Y2AsSb (space group P6_3/mmc, No. 194)
functional: DFT-r2SCAN
lattice constant a: 4.232 Å
lattice constant c: 14.20 Å
density: 5.647 g/cm³
mean distance to the nearest neighbour: 2.978 Å
shortest distance between two atoms: 2.934 Å

HfSnPtSe6, Sn-site vanadium in a sheet, 1 in every 4 substituted
functional: DFT-r2SCAN
lattice constant a: 6.432 Å
height between the outermost atoms: 3.077 Å
mean distance from the doped site to its 6 nearest neighbours: 2.538 Å
change in area per atom: -2.036 %

CaSbO4 (space group P-1, No. 2)
functional: DFT-HSE06
lattice constant a: 5.213 Å
lattice constant b: 5.559 Å
lattice constant c: 6.220 Å

α-Sr2VO4 (space group I4/mmm), Cl substituting for O (next to 1 V), 1 in 20
functional: DFT-r2SCAN
lattice constant a: 3.837 Å
lattice constant c: 12.94 Å
mean distance from the doped site to its nearest neighbour: 2.625 Å
change in volume per atom: 4.137 %

Hf4InN3 (space group P6_3/mmc, No. 194), C_N center (site 2 of 2), 1 in every 18 substituted
functional: DFT-r2SCAN
lattice constant a: 3.213 Å
lattice constant c: 25.37 Å
mean distance from the doped site to its 6 nearest neighbours: 2.239 Å
change in volume per atom: 0.304 %

cubic TiC, Ca_Ti center, 1 in every 16 substituted
functional: DFT-r2SCAN
lattice constant a: 4.368 Å
mean distance from the doped site to its 6 nearest neighbours: 2.299 Å
change in volume per atom: 2.841 %

GeBi2Te4 (space group R-3m)
functional: r²SCAN+rVV10
lattice constant a: 4.333 Å
lattice constant c: 41.97 Å
experimental value: a = 4.324, c = 41.38 Å (hexagonal)

Ag4Sn2Se5 (space group P-1, No. 2), S_Se center (next to 6 Sn), 1 in every 15 substituted
functional: DFT-r2SCAN
lattice constant a: 4.180 Å
lattice constant b: 4.182 Å
lattice constant c: 18.38 Å
mean distance from the doped site to its 6 nearest neighbours: 2.938 Å
change in volume per atom: -0.731 %

PtPd8As2 (space group C2/m, No. 12)
functional: DFT-r2SCAN
lattice constant a: 14.14 Å
lattice constant b: 4.064 Å
lattice constant c: 6.417 Å
density: 11.80 g/cm³
mean distance to the nearest neighbour: 2.476 Å
β of the conventional cell: 114.1 °

BaPbCl4 (space group P4/mmm, No. 123)
functional: DFT-r2SCAN
lattice constant a: 5.059 Å
lattice constant c: 7.187 Å

Sr2P (space group Fd-3m, No. 227)
functional: DFT-r2SCAN
lattice constant a: 12.65 Å
density: 2.708 g/cm³
mean distance to the nearest neighbour: 3.017 Å
shortest distance between two atoms: 3.017 Å

ScTl2BiS4 (space group P2/m, No. 10), Pb_Bi center, 1 in every 4 substituted
functional: DFT-r2SCAN
lattice constant a: 6.978 Å
lattice constant b: 3.943 Å
lattice constant c: 7.664 Å
mean distance from the doped site to its 6 nearest neighbours: 2.885 Å
change in volume per atom: -0.680 %

tetragonal NiRh2O4, S_O center, 1 in every 16 substituted
functional: DFT-PBEsol
lattice constant a: 5.996 Å
lattice constant c: 8.534 Å
mean distance from the doped site to its 4 nearest neighbours: 2.166 Å
change in volume per atom: 2.709 %

Zr2MnCu (space group P4/mmm, No. 123)
functional: DFT-r2SCAN
lattice constant a: 3.224 Å
lattice constant c: 6.421 Å
density: 7.489 g/cm³
mean distance to the nearest neighbour: 2.767 Å
shortest distance between two atoms: 2.746 Å

In2Ga3P4Sb (space group Cm, No. 8), C_P center (site 4 of 4), 1 in every 12 substituted
functional: DFT-r2SCAN
lattice constant a: 6.947 Å
lattice constant b: 4.013 Å
lattice constant c: 16.90 Å
mean distance from the doped site to its 4 nearest neighbours: 2.120 Å
change in volume per atom: -3.317 %

Rb2MnCl6 (space group Fm-3m, No. 225), I_Cl center, 1 in every 24 substituted
functional: DFT-r2SCAN
lattice constant a: 9.993 Å
mean distance from the doped site to its nearest neighbour: 2.671 Å
change in volume per atom: 2.713 %

MgTi5N6 (space group C2/m, No. 12), Sn_Ti center (site 1 of 3), 1 in every 15 substituted
functional: DFT-r2SCAN
lattice constant a: 5.222 Å
lattice constant b: 9.054 Å
lattice constant c: 5.220 Å
mean distance from the doped site to its 6 nearest neighbours: 2.152 Å
change in volume per atom: 2.047 %

M'-LuTaO4 (space group P2/c, No. 13)
functional: DFT-r2SCAN
lattice constant a: 5.069 Å
lattice constant b: 5.421 Å
lattice constant c: 5.252 Å
experimental value: a = 5.237, b = 5.424, c = 5.058 Å (M'-type fergusonite, P2/a, ceramic, P2/a setting, powder XRD, on the paper's own axes)

YbB2 (space group P6/mmm)
functional: DFT-r2SCAN
lattice constant a: 3.228 Å
lattice constant c: 3.838 Å
experimental value: a = 3.25, c = 3.732 Å (hexagonal)

Ba5Cr5O14 (space group P-3m1, No. 164), As_O center (2-fold site), 1 in every 14 substituted
functional: DFT-r2SCAN
remark: not the ground state
lattice constant a: 5.750 Å
lattice constant c: 12.61 Å
mean distance from the doped site to its nearest neighbour: 2.169 Å
change in volume per atom: 5.947 %

RhCo3Ni2 (space group P3m1, No. 156)
functional: DFT-PBEsol
lattice constant a: 2.526 Å
lattice constant c: 12.05 Å
density: 9.897 g/cm³
mean distance to the nearest neighbour: 2.453 Å
shortest distance between two atoms: 2.431 Å

MgZn3S4 (space group P3m1, No. 156), Bi_S center (site 8 of 8), doped with 12.5% bismuth
functional: DFT-r2SCAN
lattice constant a: 3.878 Å
lattice constant c: 26.29 Å
mean distance from the doped site to its 4 nearest neighbours: 2.695 Å
change in volume per atom: 5.384 %

eta-Ti4Ni2O, Fe_Ni center, 1 in every 8 substituted
functional: DFT-r2SCAN
lattice constant a: 11.28 Å
mean distance from the doped site to its 12 nearest neighbours: 2.678 Å
change in volume per atom: -0.113 %

Na2CdSnS4 (space group I-4, No. 82), Li_Na center (site 2 of 2), 1 in every 8 substituted
functional: DFT-r2SCAN
lattice constant a: 6.289 Å
lattice constant c: 10.73 Å
mean distance from the doped site to its 4 nearest neighbours: 2.660 Å
change in volume per atom: -0.750 %

CdZn2S3 (space group Imm2, No. 44)
functional: DFT-HSE06
lattice constant a: 3.925 Å
lattice constant b: 11.82 Å
lattice constant c: 5.597 Å
density: 4.339 g/cm³
mean distance to the nearest neighbour: 2.379 Å
shortest distance between two atoms: 2.348 Å

GaAlAsSb (space group Pmc21)
functional: DFT-HSE06
lattice constant a: 4.175 Å
lattice constant b: 7.223 Å
lattice constant c: 6.871 Å
density: 4.702 g/cm³
mean distance to the nearest neighbour: 2.516 Å
shortest distance between two atoms: 2.462 Å

InGa7TeSe7 (space group P3m1, No. 156)
functional: r²SCAN+D3(BJ)
lattice constant a: 3.828 Å
lattice constant c: 32.55 Å

α-Ge3N4, B_Ge center (site 2 of 2), 1 in every 12 substituted
functional: DFT-r2SCAN
lattice constant a: 8.099 Å
lattice constant c: 5.843 Å
mean distance from the doped site to its 4 nearest neighbours: 1.609 Å
change in volume per atom: -4.011 %

RhNi2Zn3 (space group P4/mmm), Co substituting for Ni, 1 in 8
functional: DFT-r2SCAN
lattice constant a: 2.914 Å
lattice constant c: 8.575 Å
mean distance from the doped site to its 14 nearest neighbours: 2.651 Å
change in volume per atom: -0.170 %

Hf2Ni2AlSb (space group Fdd2, No. 43)
functional: DFT-r2SCAN
lattice constant a: 8.459 Å
lattice constant b: 8.469 Å
lattice constant c: 11.96 Å

MnFe7 (space group P4/mmm, No. 123), Ti_Mn center, 1 in every 4 substituted
functional: DFT-PBEsol
remark: doubtful
lattice constant a: 3.951 Å
lattice constant c: 5.589 Å
mean distance from the doped site to its 8 nearest neighbours: 2.454 Å
change in volume per atom: 1.055 %

wolframite-type ScNbO4 (space group P2/c), Gd substituting for Nb, 1 in 4
functional: DFT-PBEsol
lattice constant a: 4.896 Å
lattice constant b: 5.691 Å
lattice constant c: 5.156 Å
mean distance from the doped site to its 6 nearest neighbours: 2.231 Å
change in volume per atom: 4.015 %